Compound; Symmetry; System; Theory; Remark; Result; measured
La3Ga3Ge; Imm2; -; DFT-PBEsol; -; bulk modulus 62 GPa; -
In3AsS3; Cm; -; PET-OMat-S (machine-learned potential); -; energy of formation -0.44 eV per atom; -
CuAl2-type FeGe2; -; Mn-for-Fe substitution (MnFe), 1/8 substitution; DFT-HSE06; -; "density of states within about 0.4 eV of the Fermi level 0.264 states/eV per atom; spin polarisation near the Fermi level 19.81 %; net spin moment of the cell 17.9 μB; largest spin moment on one atom 3.785 μB"; -
CaMgCu; P21/c; -; PET-MAD-S 1.6 (machine-learned potential); -; volume 23.0 Å³ per atom; -
Sr3PtGa3Ge2; P31m; -; DFT-r2SCAN; -; density of states within about 0.4 eV of the Fermi level 0.384 states/eV per atom; -
ZrPbO4; I41/a; -; DFT-PBEsol; -; "hole mass (harmonic mean over directions) 2.763 m_e; shear modulus (Hill average) 38.66 GPa; Young's modulus (Hill average) 107.8 GPa; elastic constant C11 341.5 GPa; elastic constant C12 118.8 GPa"; -
ordered InTe0.25Se0.375S0.375; -; As-for-Se substitution (AsSe) (site 3 of 3) in a sheet, 1/6 substitution; DFT-PBEsol; -; "theoretical widest gap near the Fermi level 1.093 eV; theoretical gap between filled and empty levels 0.000 eV"; -
AgAlO2; Pna21; Cu substituting for Al, 1 in 8; mBEEF; -; theoretical gap between filled and empty levels 0.485 eV; -
La2MnAu3Ge4; P-4m2; neutral Ge vacancy defect (VGe) (site 3 of 3), 30-atom supercell, elemental reference states; SevenNet-l3i5 (machine-learned potential); -; defect formation energy 0.96 eV; -
CaNi4O8; R-3m; Co-for-Ni substitution (CoNi) (site 1 of 2), 1/8 substitution; DFT-PBEsol; -; "density of states within about 0.4 eV of the Fermi level 0.606 states/eV per atom; spin polarisation near the Fermi level 28.03 %; net spin moment of the cell 2.564 μB; largest spin moment on one atom 1.314 μB"; -
GaS; R-3m; -; DD-RSH-CAM; -; "theoretical widest gap near the Fermi level 2.740 eV; theoretical gap between filled and empty levels 2.740 eV"; GaS (3-layer polytype, R-3m): band gap = 2.55 eV (film, room-temperature photoluminescence)
Sr2AgPdNi8; P-6m2; -; BEEF-vdW; doubtful; net moment 0.30 μB per atom; -
MgRuAs; P4/nmm; Co substituting for Ru, 1 in 8; TM; doubtful: it includes the strain energy of another functional's geometry; substitution energy 0.21 eV; -
UScS3; Cmcm; -; HISS; -; largest spin moment on one atom 2.429 μB; -
W3CoNiAl3; P-62c; -; EAM (force field); -; "highest zone-centre vibration of the computed cell 296.4 cm⁻¹; energy of mixing from W3Co2Al3 and W3Ni2Al3 in the P-62m structure 0.244 meV/atom"; -
NbSi4C5; I-4m2; neutral C antisite on the Si site (CSi) (site 2 of 2), 50-atom supercell, elemental reference states; PET-OMat-S (machine-learned potential); -; defect formation energy 3.30 eV; -
Pb4SnSe2Te3; Imm2; neutral Te vacancy defect (VTe) (site 3 of 3), 30-atom supercell, elemental reference states; r2SCAN+SOC; doubtful: it includes the strain energy of another functional's geometry; defect formation energy 1.90 eV; -
Zr2IrP; P21/m; -; DFT-PBEsol; -; "density of states within about 0.2 eV of the Fermi level 0.731 states/eV per atom; shear modulus (Hill average) 74.04 GPa; Young's modulus (Hill average) 194.7 GPa; Poisson's ratio (Hill average) 0.315; longitudinal speed of sound in a polycrystal 5.362 km/s; transverse speed of sound in a polycrystal 2.787 km/s"; -
YMn3AlGa3O12; R-3; -; r2SCAN+rVV10; "not the ground state; doubtful"; mean electron mass 7.46 electron masses; -
SrNi4P2; -; (001) film, about 9 Å thick (on the ordered crystal's own axes), with Ba for the outermost Sr; DFT (LDA); -; density of states within about 0.2 eV of the Fermi level 0.901 states/eV per atom; -
(1 0 0) Ba4BiI5 surface; Immm; slab thickness = 5.2 Å; DFT-HSE06; -; theoretical smallest direct gap 2.018 eV; -
LaGa; C2/c; Pb-for-Ga substitution (PbGa), 1/14 substitution; DFT-r2SCAN; -; density of states within about 0.4 eV of the Fermi level 0.870 states/eV per atom; -
(11-20) ordered AlP0.2Sb0.8 surface; R3m; slab thickness = 8.5 Å; DFT-PBEsol; -; theoretical smallest direct gap 1.060 eV; -
CaY2Cu6; P6/mmm; neutral Cu vacancy defect (VCu), 27-atom supercell, elemental reference states; DFT-r2SCAN; -; defect formation energy 0.77 eV; -